Compound; Symmetry; Functional; Volume per atom [Å³/atom]; measured
AlInBPAs2; C2221; MACE-MPA-0+D3(BJ) (machine-learned potential); 20.6; -
Sr₂HfZrO₆; I4/m; PBEsol; 13.6; -
rutile GeO₂; -; LDA; 9.2; volume = 9.26 Å³/atom (diffraction)
luzonite Al₀.₂₅Ga₀.₇₅As; -; PBEsol; 22.7; -
SnGeSi2O8; P1; PBEsol; 15.4; -
Si₂GeO₆; C222; WC; 14.7; -
In₃AsSb₂; P3m1; PET-MAD-S 1.6 (machine-learned potential); 32.7; -
ScAl2P3; P-6m2; PET-OMAD-S (machine-learned potential); 16.7; -
Cu₃Al; Pmmn; PET-MAD-S 1.6 (machine-learned potential); 12.0; -
SnGe3Si2N8; Pm; PBE; 12.6; -
Al₃InGa₂As₆; P1; PBEsol; 23.6; -
NiRu₃Si₈; Pm3̄m; PBEsol; 14.3; -
B₃P₂N; Cmc2₁; r2SCAN+D4; 9.5; -
face-centered cubic Na; -; PBEsol; 36.3; Na (Im-3m): volume = 37.71 Å³/atom (5 K, diffraction)
Sn₃CdZnSe₅; Cm; PET-OMat-S (machine-learned potential); 26.1; -
BaGa₂As₂; P2₁/c; PET-MAD-S 1.6+D3(BJ) (machine-learned potential); 25.3; volume = 25.62 Å³/atom (200 K, diffraction)
Si₂GeC; P4̄m2; GFN1-xTB (tight binding); 16.3; -
Rb₂KAsCl₃F₃; Fmm2; r2SCAN; 25.2; -
Ga₆P₃Sb₂As; C2; PET-OMAD-S (machine-learned potential); 23.1; -
AgAuPb₈; C222; PBEsol; 28.2; -
rhombohedral SbI₃; -; SevenNet-0+D3(BJ) (machine-learned potential); 40.6; volume = 42.20 Å³/atom (diffraction)
alpha-TeO₂; -; CHGNet 0.3.0 (machine-learned potential); 16.0; volume = 14.70 Å³/atom (diffraction)
In; I4/mmm; PBE; 27.7; volume = 26.02 Å³/atom (diffraction)
LiCuS; P4₂/mmc; PET-OMAD-S (machine-learned potential); 13.9; -
Al2SeS; Pmn21; PBE; 25.4; -
Al₆N₃As₂P; P31m; PET-OMAD-S (machine-learned potential); 15.6; -
GaAl₂PAs₂; Imm2; PBE; 22.6; -
MnCoFe₄O₈; F4̄3m; rigid-ion Morse (force field); 10.5; -
CoB₄; Pnnm; SevenNet-0 (machine-learned potential); 7.4; -
AgAl; P6̄m2; PBE; 16.9; AgAl (R-3m): volume = 17.18 Å³/atom (diffraction)
PtNi₂; Immm; SevenNet-l3i5 (machine-learned potential); 12.6; -
Ti2Cl3I2Br; Pm; optB88-vdW; 29.2; -